Q: What does DFT (PBEsol) give for Si substituting for Al in Sr3Al2SnO9 in P-3m1 (25% Si) (remark: doubtful: the average over energy may be far from the value at the Fermi level itself, and can even change the other way)?
A: The electronic DOS in a window of about ±0.4 eV centered on the Fermi energy is 0.480 states/eV per atom.

Experimentally, LuFe2 (Fd-3m) has an ordered moment of 1.7 μB (for Fe, by neutron diffraction).
Q: What does r2SCAN meta-GGA give for LuFe2 in P63/mmc?
A: The electronic DOS in a window of about ±0.4 eV centered on the Fermi energy is 1.016 states/eV per atom, the spin polarization near E_F is -62.23 % and the maximum atom-resolved spin moment is 2.518 Bohr magnetons.

Task: estimate the r2SCAN+SOC result for a neutral Ta vacancy in Ti6TaSiC4 in P-6m2 (48-atom cell).
Answer: electronic DOS in a window of about ±0.4 eV centered on the Fermi energy 0.383 states/eV per atom

Q: What does r2SCAN+SOC give for Sc4SbTe2S2 in C2/m?
A: The electronic DOS in a window of about ±0.4 eV centered on the Fermi energy is 0.334 states/eV per atom.

Task: estimate the SG4 result for SrAg3Ga2 in P6/mmm.
Answer: electronic DOS in a window of about ±0.4 eV centered on the Fermi energy 0.454 states/eV per atom

Task: estimate the DFT (PBEsol) result for CsCl-type TiCo.
Answer: electronic DOS in a window of about ±0.4 eV centered on the Fermi energy 1.170 states/eV per atom, spin polarization near E_F 9.00 % and maximum atom-resolved spin moment 0.688 Bohr magnetons

Task: estimate the HSE06 hybrid DFT result for Nb-site W in TiNbCo6 in P-6m2 (site fraction 1/6).
Answer: electronic DOS in a window of about ±0.4 eV centered on the Fermi energy 0.520 states/eV per atom

Task: estimate the optB88-vdW result for Zr3AlCN in P-3m1.
Answer: electronic DOS in a window of about ±0.4 eV centered on the Fermi energy 0.392 states/eV per atom